ScNiGa2 (#63) | DFT-r2SCAN | magnetic moment: 0.00 μ_B/atom
2H-WSe2 (P63/mmc) | r2SCAN+D4 | bulk elastic modulus: 49 GPa [experimental value: bulk modulus = 72 GPa]
gamma-Ti3O5 (C2/c) | r2SCAN+U | formation energy from the elements: -3.21 eV per atom [experimental value: Ti3O5 (C2/m): formation enthalpy = -2459 kJ/mol (298 K, Kubaschewski thermochemical tables)]
β-K2SO4-type Ba2SiO4, gap: HSE06, wavelength: 589, thickness: 500 | r2SCAN with independent particles and HSE06's gap | variation of the optical absorption onset with polarisation: 0.25 eV | α(589 nm): 0.00 per μm | photovoltaic efficiency limit for an absorber thickness of 500 nm: 0.0 % | IPA optical dielectric constant: 3.23 | Abbe no.: 54.3
HfGeH (#12) | DFT-r2SCAN | magnetic moment: 0.00 μ_B/atom
CuTiVS4 (#51) | DFT-r2SCAN (remark: the magnetic order is undecided) | largest atomic magnetic moment: 1.65 Bohr magnetons | saturation magnetisation μ_0M_s: 0.19 T | magnitude of the spin polarisation of the Fermi-level density of states: 90 % | min(E_non-FM) − E_FM: 3 meV per magnetic atom
Ba8Zr3Sb4O24 (#139) | DFT-r2SCAN | formation energy from the elements: -2.86 eV per atom
Ag2ZnSnTe3S (#8) | BSE on r2SCAN | sulfur K-edge XANES linear dichroic signal: 0.30 Mb | BSE core-exciton binding energy of the first S K-edge peak: -0.1 eV
ScAg2 (#139) | r2SCAN, harmonic | min ω_opt(Γ) (r2SCAN, < 0 if imaginary): 124 cm^-1 | r2SCAN maximum zone-center phonon frequency without the nonanalytic correction: 213 cm^-1 | DFT (r2SCAN) frequency of the lowest-lying period-doubling lattice mode (imaginary taken as negative): 32 cm^-1 | largest imaginary phonon frequency (r2SCAN, given as negative, 0 if none): 0 cm^-1 | highest phonon frequency calculated with r2SCAN: 247 cm^-1 | ⟨ω_ph⟩ (r2SCAN): 136 cm^-1
MnPd3O6 (Cmmm), double counting: following, kelvin: 600 | r2SCAN+DMFT at 600 K, paramagnetic | maximum persistent local magnetic moment along one axis in the paramagnetic state (DMFT): 4.80 Bohr magnetons
ScWO4 (#13) | Meep, on r2SCAN+U with the gap of HSE06 | wire-grid polarisation extinction ratio for 248 nm light: 21.6 dB | transmission of the wire grid at 248 nm: 49 %
NaIrGe2As (#107) | DFT-r2SCAN | V/N: 19.5 Å³ per atom
FePd2Pt5 (#123) | phonons alone in PBEsol, with the spins held in order, at 300 K | ρ_ph(300 K): 12.23 μΩ-cm | mean free path of conduction electrons at 300 K limited by lattice vibrations alone: 9.6 nm
ZnV3O7 (#62) | DFT-r2SCAN | bulk elastic modulus: 82 GPa
BeGeAs2 (#122), temperature: 300 | DFT-PBEsol | c-axis lattice thermal conductivity at 300 K (BTE, PBEsol): 40.78 W/(m K)
Hf3P(100) surface (#86) | DFT-r2SCAN | WF: 3.44 eV